In experiments on GeTe (amorphous), the optical gap is 0.7 eV (amorphous). Calculations on rock salt germanium telluride with HSE06 (remark: doubtful: the step to a band edge, which was taken from another method's bands, may not hold here) yield a calculated band gap of 0.53 eV.

Calculations on monoclinic ordered Si0.5Ge0.5O2 in P21 with PBE yield a V/N of 16.1 Å³/atom.

With PBE+U, we obtain for orthorhombic FeBaF5 in P212121 a max. atomic spin moment m_s of 4.410 μ_B.

Calculations on Tl6Sb5Bi in P-4m2 with PET-OMAD-S (machine-learned potential) yield a lowest zone-centre optic mode frequency (negative when imaginary) of 20.29 cm^-1.

Calculations on trigonal Sc5BN6 in P3m1 with PBEsol yield an average electron effective mass of 0.41 mₑ.

Calculations on PtInSn in P-4m2 with PET-OMat-S (machine-learned potential) yield a ΔE_f of -0.48 eV atom⁻¹.

With PBEsol, we obtain for monoclinic Cd4Hg3SeTe6 in Cm a V/N of 33.5 Å³/atom.

With PBE, we obtain for hexagonal chromium phosphide in P63/mmc (hexagonal wurtzite as starting point) (remark: doubtful: it includes the strain energy of another functional's geometry) an energy difference ΔE with respect to the Pnma phase of 475.8 meV per atom.

With EAM (force field), we obtain for orthorhombic NiPtCoFe in Pmmm (ε_biax = +1% in the (001) plane) an E(ε) − E(0) of 0.815 meV per atom and an average in-plane stress (tensile positive) of 1.060 GPa.

Experiment gives GaPO4 (P3121) a band gap of 7.1 eV. With HSE03, we obtain for α-gallium phosphate in P3121 a calculated band gap of 6.05 eV.

With PBEsol, we obtain for rhombohedral indium oxide in R3m a lowest zone-centre optic mode frequency (negative when imaginary) of 90.83 cm^-1.

Calculations on tetragonal SnAlCe in I41md with PET-OMat-S (machine-learned potential) yield a ΔE_f of -0.44 eV atom⁻¹.

Calculations on tetragonal Ba2SbI in P4/mmm with revPBE+D3(BJ) yield a V/N of 43.7 Å³/atom.

Calculations on orthorhombic W3NbSe8 in Pmm2 (ε_biax = -2% in the (010) plane) with PBE+D3(BJ) yield a length of lattice vector a of 3.251 Å, a unit cell dimension b of 12.76 Å, a lattice parameter c of 5.632 Å, a density ρ of 9.075 g cm⁻³, an avg. NN distance r_NN of 2.532 Å and a shortest Se–X distance (X in the first shell) of 2.525 Å.

Calculations on rhombohedral CuNi2Co2 in R3m with PET-OMat-S (machine-learned potential) yield an elastic constant C44 of 69.12 GPa, a Hill-averaged Poisson ratio of 0.303, an isotropic aggregate V_P of 5.726 km s⁻¹, a polycrystalline transverse sound velocity of 3.042 km s⁻¹ and a Debye temperature from elastic constants of 455.2 K.

Calculations on ZrTa3Si4 in Pmm2 (at 12 GPa) with PBE yield a density of states within about 0.2 eV of the Fermi energy of 0.400 states/eV per atom.